{"formula": "LaZr3N4", "sg": "Cmmm", "xc": "r2SCAN", "volume [Å³/atom]": 13.4}
{"formula": "Sc2O3", "sg": "Immm", "xc": "PBEsol", "volume [Å³/atom]": 12.4, "experimental value": "Sc2O3 (Ia-3): volume = 11.96 Å³/atom (diffraction)"}
{"formula": "hexagonal InSc₄N₂S", "sg": "P6̄m2, no. 187", "xc": "LAK", "volume [Å³/atom]": 16.4}
{"formula": "orthorhombic Zn₂CdSe₃", "sg": "Imm2, no. 44", "case": "under an applied pressure of 4 GPa", "xc": "r2SCAN", "volume [Å³/atom]": 23.2}
{"formula": "tetragonal IrLaAs", "sg": "I4₁md, no. 109", "case": "+2% isotropic strain within the (100) plane", "xc": "PET-MAD-S 1.6 (machine-learned potential)", "volume [Å³/atom]": 22.4}
{"formula": "2H-Au", "xc": "vdW-DF3-opt2", "volume [Å³/atom]": 17.5, "experimental value": "volume = 17.77 Å³/atom (diffraction)"}
{"formula": "cubic PbCoFeMo", "sg": "F4̄3m, no. 216", "xc": "PBEsol", "volume [Å³/atom]": 14.3}
{"formula": "monoclinic NiC₂N₂S₂", "sg": "C2/m, no. 12", "xc": "optB88-vdW", "volume [Å³/atom]": 15.6, "experimental value": "volume = 15.96 Å³/atom (2 K, diffraction)"}
{"formula": "tetragonal YAl₂", "sg": "I4/mmm, no. 139", "xc": "PBEsol", "volume [Å³/atom]": 20.5}
{"formula": "Rb2AsOF5", "sg": "I4mm", "case": "-1% biaxial strain in the (110) plane", "xc": "SevenNet-l3i5 (machine-learned potential)", "volume [Å³/atom]": 18.8}
{"formula": "tetragonal CdTe", "sg": "P4₂/mnm, no. 136", "xc": "SOGGA11", "volume [Å³/atom]": 40.5, "experimental value": "CdTe (F-43m): volume = 34.01 Å³/atom (diffraction)"}
{"formula": "trigonal SnNiAuIn", "sg": "P3m1, no. 156", "xc": "LDA", "volume [Å³/atom]": 18.7}